Calculations on tetragonal SrAlBO4 (I-4, no. 82) with r2SCAN meta-GGA yield a V/N of 12.6 A^3/atom. With r²SCAN+rVV10, we obtain for rhombohedral PtTe (R-3m, no. 166) an E_f of -0.37 eV/atom. Calculations on MnRhAs (P4/nmm) with DFT (PBE) yield a largest atomic magnetic moment of 3.36 μ_B, a saturation magnetisation μ_0M_s of 0.84 T, an absolute spin polarisation at the Fermi level of 28 % and an energy of the lowest non-ferromagnetic order relative to the ferromagnetic state of 31 meV per magnetic atom. As measured, MnRhAs (hexagonal Fe2P-type, P-62m) has an ordered moment of 3.55 μB (for Mn, 6 K, neutron diffraction). With HSE06 hybrid DFT, we obtain for Ba3Hf2ZrO9 (P-3m1) a magnetic moment of 0.00 μ_B/atom. With r2SCAN meta-GGA, we obtain for TiMo (Pm-3m) a magnetic moment of 0.00 μ_B/atom. With r²SCAN+rVV10, we obtain for orthorhombic RbFeSeBr2 (Pbcm, no. 57) a V/N of 31.9 A^3/atom. Calculations on CaNi2As2 (I4/mmm) (element: Ni) with PBEsol, harmonic yield a softest optical mode frequency at q = 0 in GGA-PBEsol (negative if unstable) of 38 1/cm, a highest zone-centre vibrational frequency in PBEsol neglecting LO–TO splitting of 252 1/cm, a PBEsol-calculated frequency of the lowest-lying cell-doubling phonon (negative for an unstable mode) of 45 1/cm, a largest imaginary phonon frequency from PBEsol (shown as negative, 0 if none) of 0 1/cm, a maximum phonon frequency (PBEsol) of 254 1/cm and a PBEsol mean phonon frequency ⟨ω⟩ of 168 1/cm. With r2SCAN meta-GGA, we obtain for tetragonal LiMnN (P4/nmm, no. 129) a largest atomic magnetic moment of 3.37 μ_B, a saturation magnetisation μ_0M_s of 0.00 T and an energy of the lowest non-ferromagnetic order relative to the ferromagnetic state of -733 meV per magnetic atom. Calculations on pyrite-type MgTe2 with HSEsol yield a V/N of 28.5 A^3/atom. Experiment gives it a volume of 28.89 Å³/atom (diffraction). Calculations on orthorhombic LuRuO3 (Pnma, no. 62) with r2SCAN meta-GGA yield an E_f of -2.40 eV/atom. Calculations on monoclinic RbMgZr2F11 (Cm, no. 8) with r2SCAN meta-GGA yield a V/N of 13.6 A^3/atom. With r2SCAN meta-GGA, we obtain for hcp Re (P63/mmc) (no spin) a V/N of 14.7 A^3/atom. Experimentally, Re (P63/mmc) has a volume of 14.71 Å³/atom (diffraction). With HSE06 hybrid DFT, we obtain for monoclinic PaOF3 (Cc, no. 9) a calculated Eg of 5.04 eV. With r2SCAN meta-GGA, we obtain for CoSn-type RhPb a D_calc of 12.28 g/cm³, an E_coh per atom of 4.28 eV/atom and an electronic DOS g(EF) of 0.32 per eV per atom. Calculations on Hf3Ta4C6Cl2 (P-3m1) with r²SCAN+rVV10 yield a magnetic moment of 0.00 μ_B/atom. Calculations on hexagonal Cs3AuPb5 (P6_3/mmc, no. 194) with r2SCAN meta-GGA yield a V/N of 52.0 A^3/atom. With r²SCAN+rVV10, we obtain for tetragonal PbFe2Se4 (I4/m, no. 87) a D_calc of 6.12 g/cm³ and an E_coh per atom of 3.77 eV/atom. With r²SCAN+rVV10, we obtain for orthorhombic MnP2O6 (Ibam, no. 72) a V/N of 14.2 A^3/atom. In experiments on MnP2O6 (C2/c), the volume is 12.59 Å³/atom (diffraction). With r²SCAN with spin-orbit coupling, we obtain for CsSr2Br4Cl (I4/mcm) a r²SCAN band gap including spin–orbit coupling of 5.13 eV. Calculations on tetragonal NbV2O6 (P4_2/mnm, no. 136) with HSE06 hybrid DFT yield a Heyd–Scuseria–Ernzerhof (HSE06) energy gap Eg of 0.91 eV. With r²SCAN+rVV10, we obtain for tetragonal LaPtAu (P4/nmm, no. 129) an E_f of -0.97 eV/atom. Calculations on orthorhombic NaCaCo2F7 (Imma, no. 74) with r²SCAN+U yield a V/N of 12.7 A^3/atom. Calculations on GeTe2 (Pc) with r²SCAN+D4 yield a V/N of 31.1 A^3/atom. With HSE06 hybrid DFT, we obtain for monoclinic GaSiCl3 (P2/m, no. 10) a calculated Eg of 1.78 eV.